When LaHg2 [P6/mmm] is calculated with r2SCAN (remark: the magnetic order is undecided), the magnetization M is 0.1 μB/atom.
We ran r²SCAN+rVV10, for the best-conducting or the mean polarisation on In₃Li₈ [R3̄m, #166] and found that its lowest plasmon energy for the electric field along the most conductive direction or averaged over directions is 2.50 eV.
When Pd₂TlTe₃ [P3̄m1, #164] is calculated with r2SCAN, the magnetization M is 0.0 μB/atom.
When AlPrGeH [P4/nmm, #129] is calculated with r2SCAN, the G is 34 GPa and the E is 89 GPa.
When chalcopyrite GaAgTe₂ is calculated with r2SCAN, the BTE-calculated LTC along the a axis at 300 K using r2SCAN is 1.69 W/mK, the phonon thermal conductivity along b at 300 K from r²SCAN Boltzmann transport calculations is 1.69 W/mK, the lattice thermal conductivity along the c axis at 300 K (BTE, r2SCAN) is 1.73 W/mK, the MFP below which phonons contribute 50% of κ_lat at 300 K (r²SCAN, BTE) is 72.1 nm, the directionally averaged lattice thermal conductivity κl at 300 K for a monoisotopic composition (Peierls–Boltzmann equation, r2SCAN) is 1.71 W/mK and the 4-phonon to total scattering rate ratio for heat-carrying modes (phonon BTE, r2SCAN, 300 K) is 24.9 %. Measurements on it find a thermal conductivity of 1 W/(m K) (chalcopyrite, 300 K).
When an Al(NO₃)₃·6H₂O(100) slab [C2/c, #15] is calculated with r2SCAN, the ionisation energy is 7.0 eV.
When Sc₃LiO₄ [Pm3̄m, #221] is calculated with r2SCAN, the ρph(300 K) along the best-conducting direction (r2SCAN, SOC-corrected where applicable) is 14.93 uOhm cm.
When B2 ZnRh is calculated with r2SCAN, the plasma energy ħω_p (r2SCAN) is 7.30 eV, the 300 K resistivity of 8-nm-wide square nanowires calculated with the r²SCAN functional is 15.2 uOhm cm, the phonon-limited electrical resistivity at 77 K from the Ziman formula is 0.84 uOhm cm, the Drude mean free time of electrons at 300 K from the r2SCAN functional is 19.6 fs, the temperature coefficient of resistivity (TCR) due to electron-phonon scattering at 300 K, calculated with r2SCAN is 0.354 % per K and the r2SCAN electrical resistivity anisotropy ratio (max/min) is 1.00.
We ran r²SCAN+U on a MnZnSi₂O₆(010) slab [P2₁/c, #14] and found that its ionisation energy is 6.3 eV.
We ran HSE06 on Nb₂BaO₆ [Pbam, #55] and found that its computed min. direct gap is 4.72 eV, its computed band-gap energy (incl. SOC) is 4.13 eV, its volumetric mass density is 5.60 g/cm³ and its E_compound − E_competing phases is -52 meV per atom. In the lab, Nb2BaO6 (phase not stated) shows a density of 5.44 g/cm³. In the lab, Nb2BaO6 (C2221) shows a band gap of 3.77 eV (powder, diffuse reflectance) and a band gap of 3.84 eV (powder, diffuse reflectance).
When Zn₂GeSe₄ [I4̄, #82] is calculated with HSE06, the computed min. direct gap is 2.04 eV, the computed band-gap energy (incl. SOC) is 1.90 eV, the volumetric mass density is 5.09 g/cm³ and the E_compound − E_competing phases is 28 meV per atom.
We ran r2SCAN on ScAlO3 [R-3] and found that its magnetization M is 0.0 μB/atom.
We ran r2SCAN on BeTa₂ [I4/mcm, #140] and found that its bulk modulus B is 197 GPa.
We ran r2SCAN on ZnZr₃O [Imma, #74] and found that its V/N is 17 Å³ per atom.
We ran r2SCAN on Cr3AlC2 [P63/mmc] and found that its V/N is 11 Å³ per atom.
We ran r2SCAN on ZnLi₆Ge₂ [P3m1, #156] and found that its volumetric mass density is 3.19 g/cm³, its E_compound − E_competing phases is 34 meV per atom, its E_coh is 2.42 eV atom⁻¹ and its electronic DOS g(EF) is 0.14 per eV per atom.